Calculated properties

OFR2 gives NbTiMo4 intermetallic (Cmm2, orthorhombic) a N(E) within ~0.2 eV of EF of 0.828 states/eV per atom.

TM predicts that CaTi2O4-type MgAl2O4 (under uniaxial strain of +1% in the [001] direction) has a calculated bandgap energy of 5.22 eV.

SOGGA predicts that Y2NiAg (Amm2) has a N(E) within ~0.2 eV of EF of 0.674 states/eV per atom and an average Fermi velocity of 4.065 10⁵ m/s.

PBEsol predicts that the lutetium indium germanide Lu2InGe (Amm2, orthorhombic) has a bulk modulus K of 79 GPa.

r2SCAN gives the rubidium lithium yttrium fluoride Rb2LiYF6 (Fm-3m, cubic) a calculated smallest valence-to-conduction band gap at the same k-point of 8.125 eV.

MACE-MPA-0 (machine-learned potential) predicts that YZrCu intermetallic (P4/nmm, tetragonal) has a lowest Γ-point phonon frequency excluding acoustic modes (imaginary reported as negative) of 65.79 cm-1.

HSEsol predicts that MnPt5 intermetallic (Cmmm, orthorhombic) has a total magnetic moment per atom of 0.96 μB per atom.

r2SCAN predicts that stannite Cu2HgSnSe4 (I-42m, tetragonal) has a mean atomic volume of 24.7 Å³/atom. In experiments on it, the volume is 24.25 Å³/atom (diffraction).

PBEsol gives Ba2SnO4 (Pbam) a mh* (harmonic average over directions) of 1.479 m₀, a G_VRH of 37.19 GPa, a Young's modulus (Voigt–Reuss–Hill average) of 99.14 GPa, a νH of 0.333 and a longitudinal wave velocity of the polycrystalline aggregate of 4.762 km/s.

LDA predicts that Ta3Mn2Fe (P4/mmm) (on the lattice of V3Mn2Fe) has a calculated bandgap energy of 0.00 eV.

r2SCAN gives YAgS2 (C2) a lattice parameter a of 6.832 Å, a b lattice parameter of 4.067 Å, a cell parameter along the c axis of 6.502 Å, a density of 4.881 g/cm^3, an average nearest-neighbor distance ⟨dNN⟩ of 2.649 Å and a β (conventional cell) of 100.7 deg.

HSE06 predicts that Ag3P (Pmmn) (remark: without LO-TO splitting) has a highest phonon wavenumber at q = 0 (without LO–TO splitting) of 196 cm-1.